We ran GLLB-SC on cubic SnHfF₆ (space group Fm3̄m, cubic) and found that its harmonic mean of the directional hole effective masses is 0.898 m0.

We ran r²SCAN on monoclinic Ge₄Si₃C (space group Pm, monoclinic) (biaxially strained by -3.6% in the (100) plane) and found that its maximum first-shell Si–neighbour separation r_max is 2.460 Å and its εzz (z normal to the (100) plane) is 1.607 %.

When hexagonal VCrIr₃Co₃ (space group P6̄m2, hexagonal) is calculated with PBEsol, the volume is 12.1 Å³ per atom.

We ran N12 on cubic NbPt₃ (space group Pm3̄m, cubic) (keeping the NbCo₃ lattice) (remark: without LO-TO splitting) and found that its highest optical phonon frequency at Γ is 335 cm^-1.

We ran MACE-MPA-0 (machine-learned potential) on trigonal BaMgO₂ (space group P3₁21, trigonal) and found that its enthalpy of formation is -2.68 eV per atom.

We ran SevenNet-0 (machine-learned potential) on open-framework Si (Si24) (space group Cmcm, orthorhombic) (+1% (010) biaxial strain, out-of-plane dimension fixed) (remark: without LO-TO splitting) and found that its highest optical phonon frequency at Γ is 417 cm^-1. Experimentally, unstrained Si (Fd-3m) has a highest zone-centre phonon of 521 cm⁻¹ (at room temperature, by Raman spectroscopy).

When orthorhombic Na₂ZnSiS₂Se₂ (space group Fmm2, orthorhombic) is calculated with HSE06, the calculated direct band gap is 2.561 eV.

When tetragonal TiNbCu₆ (space group P4/mmm, tetragonal) is calculated with PBEsol, the enthalpy of formation is 0.00 eV per atom.

We ran LDA on tetragonal RhCu₂ (space group I4/mmm, tetragonal) and found that its ρ0λ within the basal plane is 5.492 10⁻¹⁶ Ω m² and its ρλ along the c-axis is 12.16 10⁻¹⁶ Ω m².

When monoclinic RbK₃Zn₂As₂H₂ (space group Pm, monoclinic) (-2.4% strain applied along the [001] axis) is calculated with SevenNet-l3i5+D3(BJ) (machine-learned potential), the energy difference ΔE with respect to the unstrained lattice is 0.376 meV/atom and the uniaxial stress (+ tensile, − compressive) is -0.190 GPa.

When tetragonal BaMgSnSe₄ (space group P4/nbm, tetragonal) is calculated with HSE06, the calculated direct band gap is 2.686 eV.

When hexagonal RbPdH₃ (space group P6₃/mmc, hexagonal) is calculated with MACE-MPA-0 (machine-learned potential) (remark: without LO-TO splitting), the highest optical phonon frequency at Γ is 1342 cm^-1.

We ran OFR2 on orthorhombic V₂Pt₃Pd (space group Pmm2, orthorhombic) and found that its calculated energy gap is 0.00 eV.

When tetragonal GaVO₄ (space group I4̄, tetragonal) is calculated with PET-OMat-S (machine-learned potential), the volume is 20.9 Å³ per atom.

When rhombohedral CuIn₄Sb₄S (space group R3m, rhombohedral) is calculated with PBEsol, the softest optical mode frequency at q = 0 (negative if unstable) is -87.13 cm^-1.

We ran PBEsol on rhombohedral Ba₂Cu₃ (space group R3̄m, rhombohedral) and found that its electronic density of states near the Fermi level (within about 0.2 eV) is 0.477 states/eV per atom, its Voigt–Reuss–Hill shear modulus is 15.10 GPa, its VRH Young's modulus is 39.38 GPa, its elastic tensor component C11 is 55.29 GPa, its elastic tensor component C12 is 25.69 GPa and its elastic tensor component C13 is 24.31 GPa.

When monoclinic ZnCdC₂N₄ (space group P2/m, monoclinic) is calculated with RPA@r2SCAN, the energy relative to the composition-weighted average of CdCN₂ and ZnCN₂ in their R3̄m forms is 13.53 meV/atom.

When monoclinic Mg₂B₃ (space group C2/m, monoclinic) is calculated with PBEsol, the electronic density of states near the Fermi level (within about 0.4 eV) is 0.417 states/eV per atom and the highest Γ-point phonon frequency of the simulation cell is 1301 cm^-1.

When 3R-AgGaO₂ is calculated with PBEsol, the highest Γ-point phonon frequency of the simulation cell is 652.8 cm^-1.

We ran HSE06+D3(BJ) on monoclinic N (space group C2/c, monoclinic) (remark: doubtful: it relaxed to a cell whose proportions differ from the given one's by over 8%) and found that its calculated direct band gap is 9.742 eV. In experiments on N2 (Pa-3), the optical gap is 8.5 eV (film, 6 K, VUV absorption).

We ran PBEsol on orthorhombic Zr₂TaNbGe₂ (space group Immm, orthorhombic) and found that its volume is 18.2 Å³ per atom.

We ran HSE06 on monoclinic SrTa₂O₆ (space group C2/m, monoclinic) and found that its calculated energy gap is 5.83 eV. In experiments on SrTa2O6 (Pnma), the band gap is 4.4 eV (powder, diffuse-reflection absorption spectroscopy).

When monoclinic CsNO₂ (space group C2, monoclinic) is calculated with HSE06 (remark: doubtful), the harmonic mean of the directional hole effective masses is 4.761 m0.

When Mg2EuAs2 (space group P-3m1) (-1% biaxial strain in the (0001) plane) is calculated with HSE06 (remark: doubtful), the calculated energy gap is 1.10 eV.